- K2CeBr2Cl4 in C2/m: r2SCAN+rVV10 computed minimum direct band gap 1.77 eV
- SrZn2N2 in C2/m: DFT-r2SCAN r2SCAN-calculated gap in the absence of spin-orbit effects 0.93 eV; vs experiment: SrZn2N2 (P-3m1): band gap 1.6 eV (powder)
- CePt3 in Pm-3m: DFT-r2SCAN ε1 at 633 nm 27, ε2 at 633 nm 18
- Yb2CuGe6 in Amm2: DFT-r2SCAN σ_abs/V for a small spherical nanoparticle in water at λ = 400–700 nm 14 μm²/μm³, σ_abs/V for a small spherical nanoparticle in water at λ = 700–1350 nm 3.7 μm²/μm³
- Ca2Pt3AgZn4 in P-4m2: DFT-r2SCAN shortest Pt–Zn distance 2.47 angstrom, shortest Ag–Zn distance 2.57 angstrom, shortest Ca–Pt distance 3.12 angstrom
- RaBiO(BO3) in Pnma: DFT-r2SCAN shortest B–O distance 1.38 angstrom, shortest Bi–O distance 2.00 angstrom, shortest Ra–O distance 2.80 angstrom
- La6GeAs2S3 in C2/m: r2SCAN+rVV10 ε1 at 633 nm 5.2, ε2 at 633 nm 4.6
- Ca2LaRhPt2Pb3 in Amm2: DFT-r2SCAN resistivity–mean free path product along the worst axis 26.1 ×10⁻¹⁶ Ω m²
- LiIO4 in P2_1/c: DFT-r2SCAN effective mass of electrons along the crystallographic b axis 0.66 m_e, electron m* at 20° relative to the a axis 0.72 m_e, effective mass of electrons at an angle of 6° to [101] 0.84 m_e
- Co2RuInN in P4/mmm: DFT-r2SCAN mean atomic volume 12.1 Å³ per atom
- CsHg2Cl5 in P21/m: r2SCAN+rVV10 mean atomic volume 29.0 Å³ per atom
- RhIn3 in Cmcm: DFT-r2SCAN interband imaginary permittivity ε″ at 0.5 eV 41, interband imaginary permittivity ε″ at 0.75 eV 47, interband imaginary permittivity ε″ at 1 eV 36, interband imaginary permittivity ε″ at 1.25 eV 29, interband imaginary permittivity ε″ at 1.5 eV 31, interband imaginary permittivity ε″ at 2 eV 21